formula & symmetry & functional & remark & result & experiment \\
\hline
Zr$_2$SnC MAX phase & - & rVV10 & - & lattice constant a 3.405 Å; lattice constant c 14.736 Å & a = 3.35, c = 14.57 Å (MAX phase) \\
LaV$_2$Al$_{20}$ & Fd-3m & DFT (r2SCAN) & - & lattice constant a 14.476 Å & a = 14.622 Å (CeCr2Al20-type cubic, powder, 300 K, X-ray diffraction) \\
monoclinic K$_3$YF$_6$ & - & LAK & - & lattice constant a 6.258 Å; lattice constant b 6.552 Å; lattice constant c 10.648 Å; cell angle β 123.87 degrees & a = 6.338, b = 6.543 Å (single crystal, single-crystal X-ray diffraction, on the paper's own axes) \\
PdCrO$_2$ & R-3m & BEEF-vdW & - & lattice constant a 2.967 Å; lattice constant c 18.399 Å & a = 2.923, c = 18.093 Å (delafossite, 300 K, hexagonal setting, synchrotron X-ray powder diffraction) \\
Pb$_3$(B$_3$O$_7$)(NO$_3$) & Pnma & revPBE & it relaxed far from the starting structure & lattice constant a 10.903 Å; lattice constant b 8.336 Å; lattice constant c 11.570 Å & a = 10.348, b = 7.891, c = 11.212 Å (293 K, diffraction, on the paper's own axes) \\
C14 ScOs$_2$ & - & vdW-DF3-opt2 & - & lattice constant a 5.190 Å; lattice constant c 8.479 Å & a = 5.179, c = 8.484 Å (hexagonal Laves C14, MgZn2-type, 300 K, powder XRD) \\
CaMn$_2$O$_4$ marokite & - & vdW-DF3-opt2 & - & lattice constant a 3.165 Å; lattice constant b 9.871 Å; lattice constant c 9.649 Å & a = 3.127, b = 9.899, c = 9.627 Å (2 K, diffraction, on the paper's own axes) \\
InI & Cmcm & r²SCAN+rVV10 & - & lattice constant a 4.831 Å; lattice constant b 12.653 Å; lattice constant c 4.711 Å & a = 4.75, b = 12.76, c = 4.91 Å (diffraction, on the paper's own axes) \\